{"compound": "Ba₄GaAs₄ (barium gallium arsenide)", "space_group": "P4₂/nmc", "method": "r2SCAN+rVV10", "shear modulus [GPa]": 17.7, "Young's modulus [GPa]": 46.4, "Poisson ratio": 0.31, "density [g/cm³]": 5.08, "hydrostatic bulk modulus [GPa]": 40.0, "universal anisotropy index": 0.68}
{"compound": "AgY₄SeS₂", "space_group": "P2/m", "method": "r2SCAN", "shear modulus [GPa]": 36.2, "Young's modulus [GPa]": 94.7, "Poisson ratio": 0.31, "density [g/cm³]": 5.47, "hydrostatic bulk modulus [GPa]": 81.7, "universal anisotropy index": 2.1}
{"compound": "Y3Cu2Zn4", "space_group": "C2/m", "method": "r2SCAN", "shear modulus [GPa]": 28.2, "Young's modulus [GPa]": 75.2, "Poisson ratio": 0.33, "density [g/cm³]": 6.24, "hydrostatic bulk modulus [GPa]": 68.7, "universal anisotropy index": 0.72}
{"compound": "Mg₂CoSi₂ (magnesium cobalt silicide)", "space_group": "C2/m", "method": "r2SCAN", "shear modulus [GPa]": 56.9, "Young's modulus [GPa]": 144, "Poisson ratio": 0.26, "density [g/cm³]": 3.50, "hydrostatic bulk modulus [GPa]": 100, "universal anisotropy index": 0.28}
{"compound": "Sc-Ir-Au compound Sc₅Ir₄Au", "space_group": "P4/mmm", "method": "r2SCAN", "shear modulus [GPa]": 72.9, "Young's modulus [GPa]": 190, "Poisson ratio": 0.30, "density [g/cm³]": 11.5, "hydrostatic bulk modulus [GPa]": 161, "universal anisotropy index": 0.05}
{"compound": "Ir-Cr-Ga compound Ir₂CrGa", "space_group": "I4/mmm", "method": "r2SCAN", "shear modulus [GPa]": 126, "Young's modulus [GPa]": 324, "Poisson ratio": 0.29, "density [g/cm³]": 15.3, "hydrostatic bulk modulus [GPa]": 253, "universal anisotropy index": 0.54}
{"compound": "YbZn₂P₂ (ytterbium zinc phosphide)", "space_group": "P-3m1", "method": "r2SCAN", "shear modulus [GPa]": 49.4, "Young's modulus [GPa]": 122, "Poisson ratio": 0.24, "density [g/cm³]": 6.59, "hydrostatic bulk modulus [GPa]": 78.1, "universal anisotropy index": 0.14}
{"compound": "Sc2FeRh9", "space_group": "P4/mmm", "method": "r2SCAN", "shear modulus [GPa]": 101, "Young's modulus [GPa]": 261, "Poisson ratio": 0.30, "density [g/cm³]": 10.3, "hydrostatic bulk modulus [GPa]": 216, "universal anisotropy index": 0.79}
{"compound": "MgCaB₂O₅", "space_group": "P2₁/c", "method": "r2SCAN", "shear modulus [GPa]": 60.9, "Young's modulus [GPa]": 155, "Poisson ratio": 0.27, "density [g/cm³]": 3.01, "hydrostatic bulk modulus [GPa]": 106, "universal anisotropy index": 0.59}
{"compound": "hexagonal gadolinium(III) hydroxide", "method": "r2SCAN", "shear modulus [GPa]": 31.3, "Young's modulus [GPa]": 83.0, "Poisson ratio": 0.32, "density [g/cm³]": 5.51, "hydrostatic bulk modulus [GPa]": 76.4, "universal anisotropy index": 0.33, "experiment": "density = 5.56 g/cm³"}
{"compound": "Ca₃SnSe₄ (calcium tin selenide)", "space_group": "Cmmm", "method": "r2SCAN+rVV10", "shear modulus [GPa]": 33.4, "Young's modulus [GPa]": 83.1, "Poisson ratio": 0.24, "density [g/cm³]": 4.37, "hydrostatic bulk modulus [GPa]": 54.0, "universal anisotropy index": 0.83}
{"compound": "PdIr₂F₉ (palladium iridium fluoride)", "space_group": "P321", "method": "r2SCAN", "shear modulus [GPa]": 23.5, "Young's modulus [GPa]": 58.1, "Poisson ratio": 0.24, "density [g/cm³]": 6.73, "hydrostatic bulk modulus [GPa]": 31.3, "universal anisotropy index": 5.3}
{"compound": "Sr3Al2Ge3", "space_group": "Cmcm", "method": "r2SCAN", "shear modulus [GPa]": 25.3, "Young's modulus [GPa]": 63.1, "Poisson ratio": 0.25, "density [g/cm³]": 4.30, "hydrostatic bulk modulus [GPa]": 40.3, "universal anisotropy index": 1.3}
{"compound": "Ge2SeS", "space_group": "R3m", "method": "r2SCAN+rVV10", "shear modulus [GPa]": 12.7, "Young's modulus [GPa]": 32.1, "Poisson ratio": 0.27, "density [g/cm³]": 4.27, "hydrostatic bulk modulus [GPa]": 13.7, "universal anisotropy index": 5.9}
{"compound": "Fe₃Cr₁₂S₂₀ (iron chromium sulfide)", "space_group": "P-1", "method": "r2SCAN", "shear modulus [GPa]": 48.3, "Young's modulus [GPa]": 120, "Poisson ratio": 0.25, "density [g/cm³]": 4.01, "hydrostatic bulk modulus [GPa]": 78.5, "universal anisotropy index": 0.29}
{"compound": "YMgRu", "space_group": "P-62m", "method": "r2SCAN", "shear modulus [GPa]": 38.0, "Young's modulus [GPa]": 99.5, "Poisson ratio": 0.31, "density [g/cm³]": 5.85, "hydrostatic bulk modulus [GPa]": 87.2, "universal anisotropy index": 0.57}
{"compound": "Ti-Co compound Ti₂Co", "space_group": "I4/mmm", "method": "r2SCAN", "shear modulus [GPa]": 78.6, "Young's modulus [GPa]": 198, "Poisson ratio": 0.26, "density [g/cm³]": 5.93, "hydrostatic bulk modulus [GPa]": 138, "universal anisotropy index": 0.15}
{"compound": "2H-NbS2", "space_group": "P63/mmc", "method": "r2SCAN+rVV10", "shear modulus [GPa]": 32.9, "Young's modulus [GPa]": 81.2, "Poisson ratio": 0.23, "density [g/cm³]": 4.45, "hydrostatic bulk modulus [GPa]": 36.5, "universal anisotropy index": 4.6, "experiment": "density = 4.41 g/cm³ (hexagonal); NbS2 (3-layer polytype, R3m): bulk modulus = 57 GPa (powder X-ray diffraction in a diamond anvil cell to 14 GPa)"}
{"compound": "BaMnAgP (barium manganese silver phosphide)", "space_group": "P4/nmm", "method": "r2SCAN", "shear modulus [GPa]": 23.6, "Young's modulus [GPa]": 60.2, "Poisson ratio": 0.28, "density [g/cm³]": 5.75, "hydrostatic bulk modulus [GPa]": 44.9, "universal anisotropy index": 0.82}
{"compound": "Ag-Ga-Sn compound AgGaSn₃", "space_group": "C2/m", "method": "r2SCAN", "shear modulus [GPa]": 8.2, "Young's modulus [GPa]": 23.4, "Poisson ratio": 0.42, "density [g/cm³]": 6.92, "hydrostatic bulk modulus [GPa]": 47.7, "universal anisotropy index": 3.3}
{"compound": "AuZr₄GeC₂", "space_group": "P-6m2", "method": "r2SCAN", "shear modulus [GPa]": 68.4, "Young's modulus [GPa]": 179, "Poisson ratio": 0.31, "density [g/cm³]": 8.14, "hydrostatic bulk modulus [GPa]": 153, "universal anisotropy index": 0.10}
{"compound": "Bi₂MnInO₆ (bismuth manganese indium oxide)", "space_group": "P1", "method": "r2SCAN+U", "shear modulus [GPa]": 45.4, "Young's modulus [GPa]": 117, "Poisson ratio": 0.29, "density [g/cm³]": 8.32, "hydrostatic bulk modulus [GPa]": 82.2, "universal anisotropy index": 0.83}
{"compound": "Ca₂Rh₃IrSi₄ (calcium rhodium iridium silicide)", "space_group": "P-4m2", "method": "r2SCAN", "shear modulus [GPa]": 48.5, "Young's modulus [GPa]": 131, "Poisson ratio": 0.35, "density [g/cm³]": 6.92, "hydrostatic bulk modulus [GPa]": 146, "universal anisotropy index": 0.24}
{"compound": "Mg₂RhP (magnesium rhodium phosphide)", "space_group": "Amm2", "method": "r2SCAN", "shear modulus [GPa]": 27.1, "Young's modulus [GPa]": 73.4, "Poisson ratio": 0.35, "density [g/cm³]": 4.45, "hydrostatic bulk modulus [GPa]": 81.7, "universal anisotropy index": 2.1}
{"compound": "C11H11ClN2O3", "space_group": "P-1", "method": "r2SCAN+rVV10", "shear modulus [GPa]": 4.6, "Young's modulus [GPa]": 12.6, "Poisson ratio": 0.36, "density [g/cm³]": 1.60, "hydrostatic bulk modulus [GPa]": 13.5, "universal anisotropy index": 7.6}
{"compound": "Ca-Mn-Ni compound Ca₃MnNi₈", "space_group": "R3m", "method": "r2SCAN", "shear modulus [GPa]": 47.4, "Young's modulus [GPa]": 125, "Poisson ratio": 0.32, "density [g/cm³]": 6.24, "hydrostatic bulk modulus [GPa]": 112, "universal anisotropy index": 0.14}
{"compound": "Rb₂CdCr₂O₈·2H₂O", "space_group": "P-1", "method": "r2SCAN", "shear modulus [GPa]": 12.6, "Young's modulus [GPa]": 33.6, "Poisson ratio": 0.33, "density [g/cm³]": 3.48, "hydrostatic bulk modulus [GPa]": 30.7, "universal anisotropy index": 1.7}
{"compound": "YPdCuGe2", "space_group": "I-4m2", "method": "r2SCAN", "shear modulus [GPa]": 48.8, "Young's modulus [GPa]": 129, "Poisson ratio": 0.32, "density [g/cm³]": 7.69, "hydrostatic bulk modulus [GPa]": 117, "universal anisotropy index": 0.21}
{"compound": "Mg-In-Bi compound Mg₆InBi", "space_group": "P4/mmm", "method": "r2SCAN", "shear modulus [GPa]": 21.6, "Young's modulus [GPa]": 55.7, "Poisson ratio": 0.29, "density [g/cm³]": 4.24, "hydrostatic bulk modulus [GPa]": 44.2, "universal anisotropy index": 0.04}
{"compound": "Mn₂ZrO₆ (manganese zirconium oxide)", "space_group": "C2/m", "method": "r2SCAN+U", "shear modulus [GPa]": 97.9, "Young's modulus [GPa]": 252, "Poisson ratio": 0.29, "density [g/cm³]": 5.04, "hydrostatic bulk modulus [GPa]": 195, "universal anisotropy index": 1.1}
{"compound": "LiHoSe₂ (lithium holmium selenide)", "space_group": "R-3m", "method": "r2SCAN", "shear modulus [GPa]": 28.0, "Young's modulus [GPa]": 69.6, "Poisson ratio": 0.24, "density [g/cm³]": 5.99, "hydrostatic bulk modulus [GPa]": 44.3, "universal anisotropy index": 0.62}
{"compound": "LiAc₃Cr₂O₉ (lithium actinium chromium oxide)", "space_group": "C2", "method": "r2SCAN+U", "shear modulus [GPa]": 94.5, "Young's modulus [GPa]": 237, "Poisson ratio": 0.25, "density [g/cm³]": 8.62, "hydrostatic bulk modulus [GPa]": 161, "universal anisotropy index": 0.09}